Calculated properties

monoclinic Cu3LiSe3 in P21/m was studied in r²SCAN+rVV10, where its ΔHf equals -0.4 eV per atom.

Ni5CuB4 in C2/m was studied in PBE, where its bulk modulus B0 equals 221 GPa.

monoclinic AsK2PtSb in P21 was studied in r2SCAN, where its volume equals 26 Å^3/atom.

tetragonal Na2OP2V2 in I4/mmm was studied in r²SCAN+rVV10, where its highest magnetic moment on any atom equals 1.23 Bohr magnetons, its magnetisation μ0M equals 0.00 T, its spin polarization ratio at the Fermi energy (absolute value) equals 0.0 % and its lowest energy among non-FM spin configurations, referenced to FM equals -13 meV per magnetic atom.

rhombohedral LiSn in R-3 was studied in r2SCAN, where its ΔHf equals -0.3 eV per atom. Experimentally, LiSn (ζ) has a formation enthalpy of -0.364 eV/atom.

NiO in Fm-3m was studied in r²SCAN+rVV10, where its highest magnetic moment on any atom equals 1.57 Bohr magnetons, its magnetisation μ0M equals 0.00 T and its lowest energy among non-FM spin configurations, referenced to FM equals -172.8 meV per magnetic atom. Experimentally, it has an ordered moment of 1.77 μB (for Ni).

Within r²SCAN+rVV10, monoclinic AuRb2S4Ta in C2 is found to have a net spin moment of 0.0 μ_B/atom.

Within r²SCAN+U, rhombohedral F6MnRe in R-3 is found to have a computed Eg (direct) of 3.60 eV.

Within r2SCAN, tetragonal Cl6KOs in I-4 is found to have a volume of 30 Å^3/atom.

Within r²SCAN+D4, tetragonal MoSTe in I-4m2 is found to have a density of 6.32 g/cm^3, a decomposition energy (negative if stable) of 48 meV per atom and an electronic DOS g(EF) of 0.88 per eV per atom.

tetragonal BaO2 in I4/mmm was studied in r²SCAN+rVV10, where its volume equals 16 Å^3/atom. Experiment gives it a volume of 16.33 Å³/atom (diffraction).

monoclinic HfSSe2 in P21/m was studied in r²SCAN+rVV10, where its net spin moment equals 0.0 μ_B/atom.